Calculated properties

1. MgMn2O4 in I41/a: mBJ (remark: not the ground state) largest spin moment on one atom 3.591 μB
2. trigonal GaCu$_2$AlO$_4$ in #164: revPBE+D3(BJ) calculated widest gap near the Fermi level 1.448 eV, calculated gap between filled and empty levels 1.448 eV [measured: CuAl0.5Ga0.5O2 (alloy, R-3m): band gap = 2.84 eV (optical absorption)]
3. tetragonal NiCoSi$_4$ in #123: PBEsol energy of formation -0.5 eV per atom
4. tetragonal Ag$_3$Br$_2$I in #139: PET-MAD-S 1.6 (machine-learned potential) energy of formation -0.5 eV per atom
5. rhombohedral BiSbSe$_3$ in #160, 2D slab, layer count 3: r2SCAN (remark: doubtful) ionization potential 5.4 eV
6. tetragonal ZrHfGe$_2$O$_8$ in #82: HSE06@PBE calculated band gap 6.1 eV
7. (100) monoclinic diindium trioxide surface in #12, film thickness 11.6 Å: HSE06@PBE calculated band gap 2.1 eV [measured: bulk In2O3 (Ia-3): band gap = 2.93 eV (single crystal, photoelectron spectroscopy)]
8. orthorhombic Ga$_3$AsSb$_2$ in #36: MACE-MPA-0 (machine-learned potential) volume 28 Å³ per atom
9. BN in F-43m, (110) surface, 6.4 Å film: HSE03 calculated smallest direct gap 3.727 eV [measured: BN (hexagonal (h-BN), P63/mmc): smallest direct gap = 6.45 eV (film, doped, 300 K, photocurrent excitation spectroscopy)]
10. (11$\bar{2}$0) rhombohedral ordered Mg$_{0.5}$Zn$_{0.5}$Te surface in #160, film thickness 4.4 Å: PBEsol surface energy 0.3 J/m²
11. (10$\bar{1}$0) Fe2P-type dipalladium silicide surface, film thickness 22.2 Å: r2SCAN work function 4.7 eV [measured: Pd2Si (P-62m): work function = 5.1 eV (approximate mid-value of reported values)]
12. ZrNbN2 in P-6m2, neutral Nb vacancy, 36-atom cell: PBE density of states within about 0.4 eV of the Fermi level 0.376 states/eV per atom
13. MgCdZnO3 in Imm2, (100) surface, 10.0 Å film: HSE06@PBE calculated band gap 2.3 eV
14. monoclinic ordered Ge$_{0.5}$Si$_{0.5}$O$_2$ in #5: r2SCAN lattice constant a 12.45 Å, lattice constant b 5.066 Å, lattice constant c 8.512 Å, density 2.754 g/cm³, mean distance to the nearest neighbour 1.656 Å, β of the conventional cell 132.3 °
15. trigonal Ni$_2$RuSi$_6$ in #164, Fe replacing Ni, doped with 25% iron: PBE density of states within about 0.4 eV of the Fermi level 0.394 states/eV per atom
16. ordered Hf$_{0.5}$Zr$_{0.5}$Si, (010) slab, roughly 11 angstroms thick, using the ordered phase's crystallographic axes, outermost zirconium atoms replaced by tantalum: PBEsol work function 4.5 eV
17. ilmenite-type manganese metastannate in #148: PBE largest spin moment on one atom 4.435 μB
18. Hg$_6$Si$_2$O$_7$, Zn replacing Hg (site 2 of 2) in a sheet, doped with 8.33% zinc: PBE electron affinity 3.8 eV
19. monoclinic ordered Sn$_{0.5}$Ge$_{0.5}$Te in #12: HSE06 calculated smallest direct gap 0.305 eV
20. orthorhombic ordered FeSe$_{0.25}$Te$_{0.75}$ in #38: PBE+D3(BJ) volume 20 Å³ per atom
21. monoclinic SnSi$_5$Ge$_6$ in #6: PET-MAD-S 1.6 (machine-learned potential) bulk modulus 73 GPa
22. orthorhombic VTaO$_5$ in #62, W replacing vanadium, 1/4 substitution: r2SCAN+rVV10 calculated widest gap near the Fermi level 2.334 eV, calculated gap between filled and empty levels 0.000 eV
23. tetragonal Ti$_2$PbBaO$_6$ in #123: MACE-MPA-0 (machine-learned potential) volume 13 Å³ per atom
24. orthorhombic GaAl$_3$P$_2$N$_2$ in #36: PET-MAD-S 1.6+D3(BJ) (machine-learned potential) shear modulus (Hill average) 73.42 GPa, Young's modulus (Hill average) 185.7 GPa, highest zone-centre vibration of the computed cell 687.3 cm⁻¹, energy of mixing from Al3GaN4 and Al3GaP4 in the P63mc structure 208.1 meV/atom, Poisson's ratio (Hill average) 0.265, Vickers hardness (empirical estimate) 11.09 GPa
25. GeSc2Te4 in I-4m2, (100) surface, 11.7 Å film: CHGNet 0.3.0 (machine-learned potential) surface energy 0.1 J/m²
26. monoclinic Al$_5$GaAs$_2$P$_4$ in #8: LDA density of states within about 0.4 eV of the Fermi level 0.243 states/eV per atom
27. PtSnS$_2$Se$_2$, 2D slab: LDA electron affinity 4.9 eV
28. (10$\bar{1}$0) hexagonal Nb$_2$TaN$_3$ surface in #189, film thickness 8.9 Å: r2SCAN+rVV10 calculated band gap 0.0 eV
29. Mo$_2$WSi$_6$, (001) slab, t$_{film}$ ≈ 10 Å, surface ∥ parent {100}_tet, Ti replacing the outermost Mo: PBEsol work function 4.4 eV
30. CuAl2S4, neutral S vacancy (next to 3 Cu) in a sheet, 28-atom cell, from the pure elements: PET-OMat-S (machine-learned potential) defect formation energy 0.2 eV
31. hexagonal MoTaS$_2$Te$_2$ in #187: PBEsol (remark: doubtful) density of states within about 0.4 eV of the Fermi level 0.552 states/eV per atom
32. (100) tetragonal Al$_3$NiRu surface in #107, film thickness 6.1 Å: PBEsol mean distance to the nearest neighbour 2.437 Å, distance between the film's outermost nuclei 4.955 Å, shortest distance between two atoms 2.343 Å